DFT results

Ti2TaS6 [P-31m] by r²SCAN -> bulk modulus B 33 GPa
tetragonal TiOS [I4/m, tetragonal], temperature: 300 by Boltzmann equation in r2SCAN+rVV10 -> average lattice thermal conductivity at 300 K (r2SCAN+rVV10) 3.45 W/m-K, smallest eigenvalue of the κL tensor at 300 K (r2SCAN-BTE) 2.64 W/m-K, lattice thermal conductivity anisotropy ratio κ_max/κ_min at 300 K (BTE, r2SCAN) 1.92, average frequency-normalised phonon linewidth at 300 K (Boltzmann transport, r2SCAN) 5.30 %, Wigner coherence term as a fraction of the total lattice thermal conductivity at 300 K (r2SCAN, Boltzmann transport) 16.00 %
tetragonal Ag₃NOF₈ [P4/n, tetragonal], (100) facet by r2SCAN+rVV10 -> γ_surf 0.34 J/m^2
FeCr2Te4 [C2/m] by r²SCAN -> shear modulus G 28 GPa, E-modulus 71 GPa
MgCr2O4 [Cmcm] by r2SCAN+U -> calculated direct gap Eg^dir 2.99 eV [observed: MgCr2O4 (Fd-3m): band gap = 2.98 eV (nanostructure)]
hexagonal Sc₄NiN₃ [P6₃/mmc, hexagonal] by r²SCAN (remark: the magnetic order is undecided) -> net spin moment 0.00 Bohr magnetons per atom
orthorhombic ScSbO₃ [Pna2₁, orthorhombic] by r²SCAN -> E_form -2.52 eV/atom
K2SnSb2 [Ibam] by r2SCAN+rVV10 -> cell volume per atom 39.4 Å3/atom
orthorhombic AgTlTe [Pnma, orthorhombic], (100) facet by r2SCAN+rVV10 -> γ_surf 0.39 J/m^2
rhombohedral ordered GeTe₀.₇₅S₀.₂₅ [R3̄m, rhombohedral], temperature: 600, bands: hse06, carriers: electrons, doping: 19 by strained cells' levels (r2SCAN, without spin-orbit coupling) -> deformation potential Ξ of the conduction band 2.4 eV
cubic BiSn₃Hg₄Ra₈ [Pm3̄m, cubic] by r2SCAN with the coupling to phonons -> Sommerfeld constant γ from r2SCAN 21.21 mJ/(mol K²)
rhombohedral AgTe₃ [R3̄m, rhombohedral], (011̄2) facet by r2SCAN+rVV10 -> γ_surf 0.31 J/m^2